Computed values

- TaNS (P4/nmm): HSE06 computed bandgap energy 0.90 eV
- alpha-PbO (P4/nmm), two-dimensional structure, N = 4 layers: rev-vdW-DF2 computed bandgap energy 1.58 eV; vs experiment: bulk PbO (α, P4/nmm): band gap 1.96 eV (direct)
- Mo$_4$Re (C2/m), (100) surface, 19.1-Å-thick slab: PBEsol computed bandgap energy 0.00 eV
- SrAgSeF (P4/nmm): HSE06@PBE computed bandgap energy 1.98 eV
- SnO2 (I-42d), (110) surface, 10.3 Å film: PBE+D3(BJ) computed bandgap energy 1.71 eV; vs experiment: bulk SnO2 (rutile, P42/mnm): band gap 3.7 eV (0 K)
- IrNi$_2$Cu (Pmmm), (110) surface, 4.2-Å-thick slab: PBE computed bandgap energy 0.00 eV
- SrB$_6$ (Pm$\bar{3}$m), (110) surface, 5.9-Å-thick slab: r2SCAN computed bandgap energy 0.00 eV; vs experiment: bulk SrB6 (cubic hexaboride, Pm-3m): band gap 1.15 eV (single crystal, ARPES)
- β-Ga2O3 (C2/m), (100) surface, 12.1 Å film: WC computed bandgap energy 1.84 eV; vs experiment: bulk Ga2O3 (β, C2/m): optical gap 4.7 eV (single crystal, (100) face, UV transmission)
- ordered AlP$_{0.5}$Sb$_{0.5}$ (P3m1): HSE06@PBE computed bandgap energy 0.91 eV
- InGaSe2 (P-3m1), sheet, 3 layers: HSE06 computed bandgap energy 1.63 eV
- InGaAsSb (R3m), (11-20) surface, 8.5 Å film: PBE computed bandgap energy 0.83 eV
- 2H-GaAs, (10$\bar{1}$0) surface, 7.0-Å-thick slab: HSE06@PBE computed bandgap energy 1.66 eV; vs experiment: bulk GaAs (F-43m): band gap 1.4 eV (300 K)
- Zn$_5$S$_3$SeTe (Imm2), (100) surface, 7.9-Å-thick slab: HSE06 computed bandgap energy 2.51 eV
- AlTaO4, (001) film, about 10 Å thick, with Se for the outermost O: LDA computed bandgap energy 1.11 eV
- GeHf$_2$SnO$_8$ (P$\bar{4}$m2): HSE06@PBE computed bandgap energy 5.71 eV
- Pd$_4$Te$_3$SeS$_4$ (P1): HSEsol computed bandgap energy 1.04 eV
- ordered AlTe$_{0.5}$Se$_{0.5}$, two-dimensional structure: HSE06@PBE computed bandgap energy 2.34 eV
- CsNa$_2$BO$_3$ (Pmmn), (100) surface, 14.7-Å-thick slab: HSE06@PBE computed bandgap energy 3.69 eV
- TiSiC$_2$ (P3m1), (11$\bar{2}$0) surface, 6.4-Å-thick slab: vdW-DF-C09 computed bandgap energy 0.80 eV
- HfS$_2$, two-dimensional structure: HSE06@PBE computed bandgap energy 2.06 eV
- ilmenite LiNbO$_3$: PBEsol computed bandgap energy 3.95 eV; vs experiment: LiNbO3 (trigonal, R3c): band gap 4.0 eV
- AlB$_3$N$_2$P$_2$ (Imm2): r2SCAN computed bandgap energy 1.20 eV
- Ni$_3$Fe, (111)-oriented film, thickness: approx. 8 Å: PBE computed bandgap energy 0.00 eV
- MgCuAs (P4/nmm), (001) surface, 6.2-Å-thick slab: PBEsol computed bandgap energy 0.00 eV
- AuAg, (11$\bar{2}$0)-oriented film, thickness ≈ 9 Å, indexed as {110} in the underlying cubic cell, Zn substituted for the outermost Ag: PBE computed bandgap energy 0.00 eV
- ordered ZnS$_{0.5}$Te$_{0.5}$ (P3m1): HSE06@PBE computed bandgap energy 1.14 eV; vs experiment: ZnS0.5Te0.5 (alloy): band gap 2.36 eV
- 4H-SnS$_2$, two-dimensional structure, 1-layer-thick film: HSE06 computed bandgap energy 2.43 eV; vs experiment: bulk SnS2 (4-layer polytype, P63mc): band gap 2.22 eV (optical absorption)
- AsPS3 (P21/c), sheet, 1 layer: r2SCAN+D4 computed bandgap energy 2.38 eV
- BaNi2Al9 (P6/mmm): PBEsol computed bandgap energy 0.00 eV
- AgGaNBr (R3m), (11$\bar{2}$0) surface, 6.6-Å-thick slab: PBEsol computed bandgap energy 0.89 eV
- TaMoN2 (P63/mmc), (11-20) surface, 5.8 Å film: PBE computed bandgap energy 0.00 eV
- rock-salt CsCl (Fm-3m): HSE06+D3(BJ) computed bandgap energy 6.11 eV; vs experiment: CsCl (CsCl type, Pm-3m): band gap 8.3 eV (mostly low-temperature values)